Computed values

When Mg2GeO4 (Fd-3m) is measured, the volume is 10.01 Å³/atom (diffraction). cubic Mg2GeO4 (Fd-3m) was studied in HSE, where its volume equals 10.0 Å³/atom. rhombohedral Bi2SeS2 (R3m) was studied in HSE, where its computed min. direct gap equals 1.07 eV. Within r²SCAN, cubic Sr2ZnSbO6 (Fm-3m) is found to have a magnetization M of 0.10 μB/atom. monoclinic Sc6Si10O29 (C2) was studied in an optimally tuned hybrid (PBE-based), where its computed difference between the minimum direct gap and the fundamental gap with the optimally tuned hybrid functional equals 0.23 eV, its tuned amount of Fock exchange in the short range equals 35.0 % and its spread Ω of the Wannier function used in the optimal tuning equals 0.91 Å². orthorhombic Cu5NiGa2S8 (Imm2) was studied in r²SCAN, where its computed E_g equals 0.00 eV. Within r²SCAN, the (210) surface of BeSiP2 (P-4m2) is found to have a surface energy σ of 1.36 J/m^2. cubic BaSrHgSn (F-43m) was studied in r²SCAN, where its volume equals 35.2 Å³/atom. Ba2Pd3O8 (R-3m) was studied in r²SCAN, where its volume equals 15.2 Å³/atom. tetragonal ZrSn2O6 (P42/mnm) was studied in GGA-PBEsol, where its volume equals 12.4 Å³/atom. The (100) surface of CaY2O4 (Fd-3m) was studied in r²SCAN, where its surface energy σ equals 1.08 J/m^2. rhombohedral Ag6Sn3Ge4Si3P12 (R3) was studied in r2SCAN+rVV10, where its enthalpy of formation equals -0.12 eV atom⁻¹. Within r²SCAN, cubic Li2MgGa (P-43m) is found to have an enthalpy of formation of -0.26 eV atom⁻¹. Within r²SCAN, tetragonal Na4NbO4 (I-42m) is found to have a minimum plasma energy over polarizations of 2.51 eV, an ω_p,mid/ω_p,max (principal values) of 1, a total solar absorptance of a smooth, flat surface of 69 %, a visible light transmittance of a film 10 nm thick of 91 %, a plasmonic FOM (−Re ε/Im ε) at 633 nm of 0.10 and a 633 nm reflectivity of 24 %. Within r2SCAN with the coupling to phonons, hexagonal ZrMoGeC (P-6m2) is found to have an electronic specific heat coefficient γ calculated with r2SCAN of 4.98 mJ/(mol K²). Within r²SCAN, cubic Cu12Al3Si4 (I-43d) is found to have a modulus of rigidity (G) of 28 GPa and a Young's modulus E of 78 GPa. Within HSE, tetragonal Ge2SiO6 (P42/mnm) is found to have a computed min. direct gap of 4.73 eV and a computed E_g^SOC of 4.73 eV.